First-principles data

compound, space group, system, expt., theory, result
scheelite ScVO4, -, "Hf incorporated on the vanadium sublattice (Hf_V), sublattice concentration 1/10", -, r2SCAN, a-axis lattice constant 4.884 Å; c 10.60 Å; mean distance between the dopant and its 4 nearest neighbours 1.993 Å; per-atom volume change ΔV/V_0 1.154 %
Mg2ZnWO6, R3, "Au incorporated on the Mg sublattice (Au_Mg) (site 2 of 2), sublattice concentration 1/8", -, r2SCAN, a-axis lattice constant 5.206 Å; c 13.96 Å; mean distance between the dopant and its 6 nearest neighbours 2.249 Å; per-atom volume change ΔV/V_0 2.664 %
AgInSSe, I212121, -, -, HSE06, a-axis lattice constant 5.971 Å; length of lattice vector b 6.099 Å; c 11.62 Å
Cs2KRhCl6, Fm-3m, "Tl substituting for K, 1 in 4", -, r2SCAN, a-axis lattice constant 10.66 Å; mean distance between the dopant and its 6 nearest neighbours 2.975 Å; per-atom volume change ΔV/V_0 0.392 %
SrPtIn2, P21/m, -, -, PBEsol, a-axis lattice constant 4.456 Å; length of lattice vector b 7.887 Å; c 5.872 Å; D_calc 8.916 g cm⁻³; mean nearest-neighbour distance 2.850 Å; average bond length from Sr to its 13 closest atoms 3.417 Å
PuI3, Cmcm, -, "a = 4.33 Å (powder, Debye-Scherrer X-ray diffraction, on the paper's own axes), density = 6.92 g/cm³", rVV10, a-axis lattice constant 4.265 Å; length of lattice vector b 14.09 Å; c 10.04 Å; D_calc 6.876 g cm⁻³; mean nearest-neighbour distance 3.200 Å; average spacing between neighboring layers 7.047 Å
YZr2Zn9, C2/m, "Hf substituting for Zr, 1 in 6", -, r2SCAN, a-axis lattice constant 9.092 Å; length of lattice vector b 5.246 Å; c 8.827 Å; mean distance between the dopant and its 16 nearest neighbours 3.089 Å; per-atom volume change ΔV/V_0 -0.240 %
Hf4Ti2CN5, P3m1, -, -, r2SCAN, a-axis lattice constant 3.162 Å; c 15.36 Å
ordered Ta0.6Nb0.4, I4/mmm, "Mo incorporated on the Ta sublattice (Mo_Ta) (next to 4 Nb and 4 Ta), sublattice concentration 1/15", -, r2SCAN, a-axis lattice constant 3.301 Å; c 16.45 Å; mean distance between the dopant and its 8 nearest neighbours 2.808 Å; per-atom volume change ΔV/V_0 -0.607 %
Zr6PtGe2, P31m, -, -, r2SCAN, a-axis lattice constant 7.627 Å; c 3.644 Å
Pd3Se2, Cmcm, "Br incorporated on the Se sublattice (Br_Se) (8-fold site), sublattice concentration 1/12", -, r2SCAN, a-axis lattice constant 3.637 Å; length of lattice vector b 12.24 Å; c 7.817 Å; mean distance between the dopant and its 8 nearest neighbours 2.845 Å; per-atom volume change ΔV/V_0 0.993 %
Ba2In2O5, P4/mmm, "Hg incorporated on the In sublattice (Hg_In), sublattice concentration 1/8", -, r2SCAN, a-axis lattice constant 4.214 Å; c 8.382 Å; mean distance between the dopant and its 5 nearest neighbours 2.177 Å; per-atom volume change ΔV/V_0 0.488 %
Co5B2Si, Fmmm, -, -, r2SCAN, a-axis lattice constant 7.785 Å; length of lattice vector b 7.785 Å; c 9.761 Å
TiMo2NbS8, Imm2, -, -, r2SCAN+D3(BJ), a-axis lattice constant 3.247 Å; length of lattice vector b 24.41 Å; c 5.632 Å
Mg3La3AuIn2, P31m, -, -, r2SCAN, a-axis lattice constant 7.802 Å; c 4.727 Å
La3Ir4P4, Immm, -, -, r2SCAN, a-axis lattice constant 4.106 Å; length of lattice vector b 4.114 Å; c 24.38 Å
InGaZnO4, R3m, "V substituting for In, 1 in 4", -, r2SCAN, a-axis lattice constant 3.286 Å; c 25.65 Å; mean distance between the dopant and its 6 nearest neighbours 2.072 Å; per-atom volume change ΔV/V_0 -1.938 %
Co4Pt5, I4/mmm, -, -, r2SCAN, a-axis lattice constant 8.157 Å; c 3.679 Å
Ga4As3Sb, Cm, "Al substituting for Ga (site 3 of 8), 1 in 24", -, r2SCAN, a-axis lattice constant 7.087 Å; length of lattice vector b 4.093 Å; c 26.87 Å; mean distance between the dopant and its 4 nearest neighbours 2.482 Å; per-atom volume change ΔV/V_0 0.013 %
ordered In0.5Ga0.5N, P-4m2, "As incorporated on the N sublattice (As_N) (next to 4 In), sublattice concentration 1/16", -, r2SCAN, a-axis lattice constant 3.395 Å; c 9.655 Å; mean distance between the dopant and its 4 nearest neighbours 2.449 Å; per-atom volume change ΔV/V_0 4.085 %
InAl5N5As, P3m1, -, -, PBEsol, a-axis lattice constant 3.271 Å; c 16.57 Å
WGe2, I4/mmm, -, "a = 3.32, c = 8.192 Å (β, MoSi2 type, synthesised at high pressure)", r2SCAN, a-axis lattice constant 3.323 Å; c 8.181 Å
TiCo, Pm-3m, "Rh substituting for Co, 1 in 16", -, PBEsol, a-axis lattice constant 2.950 Å; mean distance between the dopant and its 8 nearest neighbours 2.602 Å; per-atom volume change ΔV/V_0 0.987 %
Hf4Ti4C5, R3m, "Mo incorporated on the Ti sublattice (Mo_Ti) (3-fold site), 6.25% Mo-doped", -, r2SCAN, a-axis lattice constant 6.343 Å; c 15.48 Å; mean distance between the dopant and its 3 nearest neighbours 2.113 Å; per-atom volume change ΔV/V_0 -0.224 %
Pd12Au3Sb, P4/mmm, -, -, r2SCAN, a-axis lattice constant 4.008 Å; c 15.63 Å
ZrCu2Sn, P63/mmc, "Sc incorporated on the Zr sublattice (Sc_Zr), sublattice concentration 1/8", -, r2SCAN, a-axis lattice constant 4.295 Å; c 8.423 Å; mean distance between the dopant and its 14 nearest neighbours 3.005 Å; per-atom volume change ΔV/V_0 -0.089 %
Pb3Zn2S2Te3, Cm, -, -, HSE06, a-axis lattice constant 17.42 Å; length of lattice vector b 4.127 Å; c 11.17 Å
In5GaN6, Cm, "O substituting for N (site 6 of 6), 16.7% O", -, r2SCAN, a-axis lattice constant 12.96 Å; length of lattice vector b 3.504 Å; c 8.271 Å; mean distance between the dopant and its 4 nearest neighbours 2.176 Å; per-atom volume change ΔV/V_0 1.979 %
ordered Sn0.4375Si0.0625Ge0.5, P1, -, -, r2SCAN, a-axis lattice constant 4.277 Å; length of lattice vector b 7.419 Å; c 14.64 Å
zinc-blende Si0.5Ge0.5, -, -, -, r2SCAN, a-axis lattice constant 5.544 Å; D_calc 3.926 g cm⁻³; mean nearest-neighbour distance 2.401 Å; average bond length from Si to its 4 closest atoms 2.401 Å
Al2SiTe, I-42d, "Ge substituting for Al, 1 in 16", -, r2SCAN, a-axis lattice constant 5.976 Å; c 11.85 Å; mean distance between the dopant and its 4 nearest neighbours 2.629 Å; per-atom volume change ΔV/V_0 0.060 %
Zr2VAl3, R-3m, -, -, r2SCAN, a-axis lattice constant 5.309 Å; c 12.98 Å